When La4TeS3O4 (Cm) (ε_biax = +0.5% in the (100) plane) is calculated with r2SCAN, the calculated smallest direct gap is 2.036 eV.
Experimentally, CdCl2 (R-3m) has a band gap of 6.4 eV (single crystal, near-normal-incidence reflectance). We ran HSE06 on CdCl2 (P63mc) and found that its calculated smallest direct gap is 4.957 eV.
Experimentally, MgGeN2 (Pna21) has a band gap of 4.28 eV (film, optical transmittance). When MgGeN2 (R3m) (+0.75% biaxial strain in the (0001) plane) is calculated with HSE06@PBE, the calculated smallest direct gap is 1.381 eV.
When CdZnH4 (Cmmm) is calculated with r2SCAN, the calculated smallest direct gap is 1.920 eV.
When antifluorite Li2O (ε_biax = -2% in the (111) plane) is calculated with GW (G₀W₀@PBE), the calculated smallest direct gap is 8.120 eV.
We ran PBE on Pb2TiSnO6 (R3m) and found that its calculated smallest direct gap is 2.583 eV.
We ran PBE on RbSrLaTeO6 (F-43m) (at a pressure of 6 GPa) and found that its calculated smallest direct gap is 3.531 eV.
When LiAgCl2 (R-3m) (+1.6% strain applied along the [1-100] axis) is calculated with GLLB-SC, the calculated smallest direct gap is 5.341 eV.
We ran PBEsol on Ba2TiSnO6 (P4/mmm) (ε_biax = -0.8% in the (100) plane) and found that its calculated smallest direct gap is 2.071 eV.
In experiments on LiNbO3 (R3c), the smallest direct gap is 3.9 eV (single crystal, 298 K, direct transition). When LiNbO3 (Amm2) is calculated with r2SCAN, the calculated smallest direct gap is 3.854 eV.
When unstrained GeO2 (hexagonal, quartz type, P3121) is measured, the band gap is 6.6 eV. We ran HSE06@PBE on alpha-quartz GeO2 (P3121) (ε_biax = -1.2% in the (0001) plane) and found that its calculated smallest direct gap is 5.317 eV.
Measurements on GaAlO3 (alloy, R-3c) find a band gap of 6.45 eV (film, XPS energy-loss onset). When GaAlO3 (R3m) (-2% strain applied along the [1-100] axis) is calculated with PBE+D3(BJ), the calculated smallest direct gap is 1.984 eV.
We ran HSE06@PBE on Cd2SnSiN4 (Pc) and found that its calculated smallest direct gap is 1.620 eV.
We ran HSEsol on NaYbS2 (R-3m) (at the lattice parameters of NaYbSe2) (remark: 4f levels left out) and found that its calculated smallest direct gap is 4.090 eV.
When MgSnSi2O7 (C2) is calculated with HSE06@PBE, the calculated smallest direct gap is 5.093 eV.
In experiments on unstrained SrTiO3 (cubic perovskite, Pm-3m), the smallest direct gap is 3.75 eV. We ran PBE0 on cubic SrTiO3 (Pm-3m) (ε_biax = +1.6% in the (001) plane) and found that its calculated smallest direct gap is 4.339 eV.
When In2GaAlO6 (P-6m2) (+0.8% uniaxial strain along [0001]) is calculated with HSE06@PBE, the calculated smallest direct gap is 3.731 eV.
Experimentally, unstrained AlN (2H, P63mc) has a band gap of 6.2 eV (direct). We ran PBE+D3 on wurtzite AlN (P63mc) (+2.4% biaxial strain in the (11-20) plane, other dimensions held) and found that its calculated smallest direct gap is 3.871 eV.
Experiment gives unstrained GeBi4Te7 (P-3m1) a band gap of 0.21 eV (powder, temperature dependence of resistivity in the intrinsic region). We ran GLLB-SC on GeBi4Te7 (P-3m1) (ε_biax = +1% in the (0001) plane) and found that its calculated smallest direct gap is 0.713 eV.
In experiments on SiO2 (P42/mnm), the optical gap is 8.75 eV (single crystal, 290 K, optical absorption threshold). We ran HSE06@PBE on rutile-type SiO2 and found that its calculated smallest direct gap is 7.158 eV.
We ran HSE06 on Mg2SSe (P3m1) and found that its calculated smallest direct gap is 3.758 eV.
We ran PBE on BaPbV2O6 (P-6m2) (remark: doubtful: the gap is so narrow that the bands may be crossed or inverted) and found that its calculated smallest direct gap is 0.128 eV.
We ran PBEsol on Pb2HfZrO6 (I4mm) (ε_biax = +1% in the (110) plane) and found that its calculated smallest direct gap is 2.616 eV.
We ran PBEsol on InGa2AlO6 (R3) (-1.5% strain applied along the [1-100] axis) and found that its calculated smallest direct gap is 2.858 eV.
As measured, unstrained ZrO2 (monoclinic, P21/c) has a smallest direct gap of 5.3 eV (electron energy loss spectroscopy). We ran mBJ on ZrO2 (I41/amd) (at the lattice parameters of TiO2) and found that its calculated smallest direct gap is 5.223 eV.
We ran PBEsol+SOC on a free-standing 2D crystal of HfTiS2Se2 (uniaxially strained by +2.4% along a shortest lattice vector) (remark: doubtful: the gap is so narrow that the bands may be crossed or inverted) and found that its calculated smallest direct gap is 0.095 eV.
We ran HSE06 on ScGaO3 (R3c) (-3% strain applied along the [0001] axis) and found that its calculated smallest direct gap is 5.732 eV.
We ran r2SCAN on a sheet of ScTeCl (+3.6% uniaxial strain in its plane, at right angles to a shortest lattice vector) and found that its calculated smallest direct gap is 2.472 eV.
We ran HSE06 on Al2AsSb (R3m) and found that its calculated smallest direct gap is 1.096 eV.
We ran WC on Sn2WSiO8 (R3m) (at a pressure of 1 GPa) and found that its calculated smallest direct gap is 1.913 eV.
When unstrained WS2 (P63/mmc) is measured, the smallest direct gap is 1.97 eV (spectroscopic ellipsometry). We ran PBEsol on WS2 (P63/mmc) (+2.4% biaxial strain in the (0001) plane) and found that its calculated smallest direct gap is 1.569 eV.
Measurements on LiTaO3 (R3c) find a smallest direct gap of 4.9 eV (298 K). When paraelectric LiTaO3 is calculated with PBE, the calculated smallest direct gap is 3.497 eV.